Computed values

Compound & Space group & System & Functional & Remark & Ionization potential [eV] & measured \\
\hline
MoSeTe & P63mc, hexagonal & two-dimensional structure, 2 ML & DFT-LDA & doubtful & 4.48 & - \\
TiGeO4 & Cmmm & (010) surface, 9.6 Å film & DFT (PBE) & - & 7.43 & - \\
Al2GeSiO7(010) surface & Cm, monoclinic & 7.8-Å-thick slab & DFT (r2SCAN) & - & 7.67 & - \\
beta-gallium(II) sulfide & - & two-dimensional structure, 4 ML & PBEsol+D3(BJ) & - & 5.69 & GaS (P63/mmc): ionisation energy = 6.5 eV (ultraviolet photoemission in ultrahigh vacuum) \\